First-principles data

Zr2PtNi (space group P2_1/m, no. 11) by DFT (PBE) -> formation energy from the elements -0.77 eV atom⁻¹
wurtzite AlAs by PET-MAD-S 1.6 (machine-learned potential) -> average volume per atom 22.9 Å3/atom [experiment: AlAs (F-43m): volume 22.67 Å³/atom (diffraction)]
LiSr3SbO6 (space group R-3c), neutral Sr vacancy, 44-atom cell by DFT (PBE) -> average outward displacement of the defect's nearest neighbors 0.149 Å, largest displacement of a host atom 0.615 Å
Ba2AgSb (space group Fm-3m, no. 225), (110) surface plane, film thickness 5.9 Å by DFT (PBE) (remark: doubtful: the gap is so narrow that the bands may be crossed or inverted) -> calculated direct gap E_g,dir 0.574 eV
Mg2ZnPAs (space group P3m1, no. 156), neutral antisite As on the Zn sublattice (As_Zn), 30-atom supercell, referenced to the pure elements by DFT (PBE) -> formation enthalpy 2.10 eV
Cd2GaTaP4 (space group Pmm2), Ge substituting for Ga, 1 in 4 by HSE03 (remark: doubtful: the moment doesn't fit the electron count, so bands are partly filled on this k-mesh) -> calculated max. energy gap near E_F 0.236 eV, calculated gap between the highest occupied and lowest unoccupied levels 0.000 eV, net spin magnetization integrated over the cell 0.750 μB, largest local magnetic moment (spin contribution) 0.139 μB
cubic ZrN, (001) surface plane, film thickness 9.1 Å by DFT (LDA) -> calculated VBM–CBM gap 0.00 eV [experiment: bulk ZrN (Fm-3m): band gap 0 eV (a metal, no gap)]
TaW2Si6 (space group C2/m), neutral Si vacancy (next to 5 Si, 3 Ta and 2 W), 27-atom cell, from the pure elements by rev-vdW-DF2 (remark: doubtful: it includes the strain energy of another functional's geometry) -> formation enthalpy 2.72 eV
In6Se5S (space group P1, no. 1) by r2SCAN+D3(BJ) -> unit-cell parameter a 4.000 Å, cell length b 8.705 Å, lattice parameter c 10.57 Å
PdNb2S6, neutral missing S atom (v_S) (site 2 of 3) in a sheet, 27-atom host supercell by DFT (r2SCAN) -> E_vac − E_F 5.75 eV
Sn3Si7 (space group R3m, no. 160), As incorporated on the Si sublattice (As_Si) (site 7 of 7), doped with 14.3% arsenic by DFT (PBEsol) -> density of electronic states g(E) within roughly 0.4 eV on either side of the Fermi level 0.151 states/eV per atom
TiNb3C2N2 (space group P3m1, no. 156), Hf incorporated on the Nb sublattice (Hf_Nb) (site 5 of 6), doped with 16.7% hafnium by DFT (r2SCAN) -> density of electronic states g(E) within roughly 0.4 eV on either side of the Fermi level 0.496 states/eV per atom
ThCoSn (space group P-62m, no. 189), Al incorporated on the Sn sublattice (Al_Sn), 1/9 substitution by DFT (r2SCAN) -> energy of substitution -0.03 eV
InSbSe3 (space group R3m, no. 160), 2D slab, 1-layer slab by rVV10 -> formation energy from the elements -0.29 eV atom⁻¹
CsKSnCl6 (space group F-43m, no. 216) by HSE06@PBE -> calculated VBM–CBM gap 3.84 eV
ferroelectric LiTaO3, (11-20) surface plane, film thickness 7.7 Å by DFT (PBEsol) -> conduction band minimum below the vacuum level 3.94 eV
ScAlN2 (space group P4/mmm, no. 123), (110) surface plane, film thickness 8.7 Å by DFT (PBE) -> IP 3.67 eV
ZrVS4, 2D slab by DFT (PBE) -> ⟨d_NN⟩ 2.421 Å, vertical distance between the top and bottom atoms 2.942 Å, unit-cell parameter a 6.007 Å, cell length b 6.982 Å, mean separation ⟨d⟩ between zirconium and its 6 closest neighbors 2.546 Å
Sr2MgB2S6 (space group C2/m, no. 12), (100) surface plane, film thickness 14.5 Å by PET-OMAD-S+D3(BJ) (machine-learned potential) -> E_surf 0.76 J/m²
GeC (space group R-3m) by DFT (r2SCAN) -> average volume per atom 12.3 Å3/atom
RuC2 (space group Pmmn), (100) surface, 6.4 Å film by DFT (r2SCAN) -> E_vac − E_F 4.75 eV
GeHfSn2Si2N8 (space group Pm, no. 6) by DFT (PBE) -> formation energy from the elements -0.52 eV atom⁻¹
ZrSiN2F2, (010) film, about 7 Å thick (on the ordered crystal's own axes), with Cl for the outermost F by DFT (PBEsol) -> IP 5.89 eV
Pb4I7Br, 2D slab by DFT (PBEsol) -> IP 6.27 eV
TiSnS2Se2 (space group Pm) by PBE+D3(BJ) -> average volume per atom 21.9 Å3/atom
VSe2 (space group P-3m1), sheet, 4 layers by PBE+D3(BJ) (remark: not the ground state) -> cleaving energy 0.62 J/m²
L12 Fe3Ni by DFT (PBEsol) -> isotropic aggregate V_P 5.943 km s⁻¹, transverse elastic wave velocity in the polycrystal 3.391 km s⁻¹, Debye temperature Θ_D from the average sound velocity 512.2 K
CaC2-II, (010) surface plane, film thickness 8.2 Å by hybrid DFT (HSE06) -> calculated direct gap E_g,dir 3.433 eV
In2Al2As2SbP (space group Pm, no. 6) by PET-MAD-S 1.6+D3(BJ) (machine-learned potential) -> formation energy from the elements -0.39 eV atom⁻¹
Ni3Sn2Sb2 (space group C2/m, no. 12), (001) surface plane, film thickness 15.4 Å by PET-OMat-S (machine-learned potential) -> E_surf 0.68 J/m²
CsKH2F4 (space group I422, no. 97), (100) surface plane, film thickness 11.9 Å by HSE06@PBE (remark: doubtful: the cells may differ in a second way, such as a distortion that only some of them made, so their differences needn't come from the stated change) -> IP 9.33 eV
SnGeS4 (space group I4_1/a, no. 88) by PBE+D3(BJ) -> bulk elastic modulus 29 GPa